PBE+U gives Rb3NaNi2F8 (P-3m1, #164) a largest spin moment on one atom of 1.830 μB.
DFT (LDA) gives Al4TeSeS2 (Pm, #6) a hole mass (harmonic mean over directions) of 0.741 m_e, a shear modulus (Hill average) of 13.28 GPa, a Young's modulus (Hill average) of 35.31 GPa, a Poisson's ratio (Hill average) of 0.329 and a longitudinal speed of sound in a polycrystal of 4.074 km/s.
GFN1-xTB (tight binding) gives silicon carbide (P6_3/mmc, #194) an energy relative to the P3m1 structure of 411.7 meV/atom.
PBE+D3(BJ) gives Bi2As2Se3Te3 (Cm, #8) a mean distance from the As site to its first shell of neighbours of 2.734 Å.
In experiments on AlSb (F-43m), the shear modulus is 31.9 GPa, the Young's modulus is 83 GPa (polycrystal, 298 K), the C11 is 89.39 GPa (sphalerite, 300 K, ultrasonic wave propagation), the C12 is 44.3 GPa (300 K) and the C44 is 41.55 GPa (sphalerite, 300 K, ultrasonic wave propagation). optB88-vdW gives AlSb (F-43m) a shear modulus (Hill average) of 28.78 GPa, a Young's modulus (Hill average) of 72.20 GPa, an elastic constant C11 of 75.27 GPa, an elastic constant C12 of 35.80 GPa and an elastic constant C44 of 37.07 GPa.
DFT-PBE gives alpha-germanium monotelluride (R3m, #160) (under biaxial strain of +1.6% in the (11-20) plane) a lowest optical phonon at the zone centre (negative if imaginary) of 90.79 cm⁻¹.
DFT (LDA) gives Pd4GeSi3 (P2_1/m, #11) (remark: doubtful: it includes the strain energy of another functional's geometry) a formation energy of -0.59 eV per atom.
DFT-PBE gives Cr2MoO9 (P4/mmm, #123) a formation energy of -1.43 eV per atom.
In the lab, Ta2O5 (phase not stated) shows a band gap of 4.0 eV. DFT-HSE06 predicts that tantala (C2/m, #12) has a theoretical band gap of 4.60 eV.
DFT-PBEsol predicts that YGa5N6 (P2/m, #10) has a volume of 10.3 Å³ per atom.
DFT-r2SCAN gives Nb4VC2N3 (P-6m2, #187) (-2.25% uniaxial strain parallel to [11-20]) a volume of 10.7 Å³ per atom.
Experimentally, WS2 (P63/mmc) has a volume of 17.68 Å³/atom (diffraction). rev-vdW-DF2 predicts that 2H-tungsten disulphide has a volume of 18.0 Å³ per atom.
DFT-PBE gives Fe3SnGe (R3m, #160) (under biaxial strain of -2.25% in the (0001) plane) a strain normal to the (0001) plane of 1.296 %.
In experiments on unstrained AlNi (B2, Pm-3m), the Young's modulus is 188 GPa (polycrystal, 298 K, stoichiometric). In experiments on unstrained AlNi (Pm-3m), the shear modulus is 76 GPa. SevenNet-l3i5 (machine-learned potential) predicts that AlNi (P4/mmm, #123) (using the AlCu cell parameters) (remark: doubtful: it relaxed to a cell whose proportions differ from the given one's by over 8%) has a shear modulus (Hill average) of 37.68 GPa, a Young's modulus (Hill average) of 100.8 GPa, an elastic constant C11 of 184.3 GPa, an elastic constant C12 of 60.78 GPa, an elastic constant C13 of 79.59 GPa and an elastic constant C33 of 129.1 GPa.
revTPSS gives CdSnMgO3 (Pmm2, #25) a hole mass (harmonic mean over directions) of 1.341 m_e.
Experiment gives unstrained CrB (orthorhombic, Bf type, Cmcm) a band gap of 0 eV (metallic, no gap). DFT-r2SCAN gives orthorhombic chromium monoboride (under biaxial strain of +1.6% in the (001) plane) a theoretical band gap of 0.00 eV.